First-principles data

r²SCAN run on V2S5 (Cmmm), at 1.5 GPa finished: total magnetic moment per atom = 0.04 μB/atom
PBEsol run on RuTiBa2O6 (P4/mmm), -1% equibiaxial strain in (001) finished: total magnetic moment per atom = 0.04 μB/atom
PBE run on Ba3NiP2O (P4/mmm) finished: total magnetic moment per atom = 0.11 μB/atom
LDA run on calcite-type titanium borate finished: total magnetic moment per atom = 0.20 μB/atom
PBE+D3(BJ) run on MnC2O6 (P21/c), -1.2% biaxial strain in the (001) plane finished: total magnetic moment per atom = 0.33 μB/atom
r²SCAN run on TiCo2Cu (P3m1) finished: total magnetic moment per atom = 0.87 μB/atom
PBE run on manganese(II) oxide (Pmc2_1) finished: total magnetic moment per atom = 0.00 μB/atom
PW91 run on AlFeNP (P3m1) (remark: not the ground state) finished: total magnetic moment per atom = 0.92 μB/atom
PBE run on CoLi2GeO4 (P2/m) finished: total magnetic moment per atom = 0.38 μB/atom
PBEsol run on Cr2AgTe4 (Fd-3m), +1% biaxial strain in the (001) plane, other dimensions held finished: total magnetic moment per atom = 0.78 μB/atom
PW91 run on CrTi2N3 (Immm) finished: total magnetic moment per atom = 0.30 μB/atom
WC run on Co3Mn (P-6m2) finished: total magnetic moment per atom = 0.91 μB/atom; vs observed: Co0.75Mn0.25 (alloy, Fm-3m): saturation moment per atom 0.5 μB (magnetisation)
LAK run on VTiHfN3 (C2/c) finished: total magnetic moment per atom = 0.29 μB/atom
PBEsol run on Co2FeSi (Fm-3m) finished: total magnetic moment per atom = 1.34 μB/atom; vs observed: saturation moment per atom 1.5 μB (L2_1, 5 K, bulk, prepared at 1000 C)
r²SCAN run on Nb4Fe2Rb2O13 (C2/m) finished: total magnetic moment per atom = 0.38 μB/atom
rSCAN run on In2Co2AuNi (P3m1) finished: total magnetic moment per atom = 0.42 μB/atom
PBEsol run on CrNbSe2 (P-6m2), -1% equibiaxial strain in (10-10) (remark: not the ground state) finished: total magnetic moment per atom = 1.05 μB/atom
r²SCAN run on MnZn (Pm-3m) (remark: not the ground state) finished: total magnetic moment per atom = 1.87 μB/atom
PBEsol run on Cr2CN (R-3m), AFM stacking of FM (0001) layers finished: total magnetic moment per atom = 0.00 μB/atom
PBEsol run on B20 manganese monosilicide finished: total magnetic moment per atom = 0.46 μB/atom; vs observed: saturation moment per atom 0.2 μB (below Curie temperature)
r2SCAN+rVV10 run on VWHf2O8 (Cmmm) finished: total magnetic moment per atom = 0.25 μB/atom
HSE06 run on WCoBa2O6 (Fm-3m) finished: total magnetic moment per atom = 0.30 μB/atom; vs observed: saturation moment per atom 0.21 μB (in a saturating field, 1.6 K, pulsed-field magnetization)
PBEsol run on CoCuAl (Imma), at 12 GPa finished: total magnetic moment per atom = 0.28 μB/atom
PBEsol run on Ru4Mn2MoZr (R-3m), (0001) biaxial strain, ε∥ = +1.5%, ε⊥ = 0 finished: total magnetic moment per atom = 1.01 μB/atom
SCAN run on MnRbCsH6 (F-43m) finished: total magnetic moment per atom = 0.33 μB/atom
PBE run on MnTiCa2O6 (Fm-3m), keeping the Sr2TiMnO6 lattice finished: total magnetic moment per atom = 0.30 μB/atom
PBEsol run on MnCoSn2 (P6/mmm) finished: total magnetic moment per atom = 0.51 μB/atom
r²SCAN run on K2VS2O7 (P21212) finished: total magnetic moment per atom = 0.25 μB/atom
PBE run on PbCo3C (Pm-3m) finished: total magnetic moment per atom = 0.44 μB/atom
HSE06 run on NiCoO4, atomically thin sheet finished: total magnetic moment per atom = 0.17 μB/atom
PBE run on FeCoPdNi (Pmmm) finished: total magnetic moment per atom = 1.39 μB/atom; vs observed: Fe0.25Co0.25Ni0.25Pd0.25 (alloy, Fm-3m): saturation moment per atom 1.478 μB (magnetization isotherm at 50 K)
r²SCAN run on CuCo (P-6m2) finished: total magnetic moment per atom = 0.88 μB/atom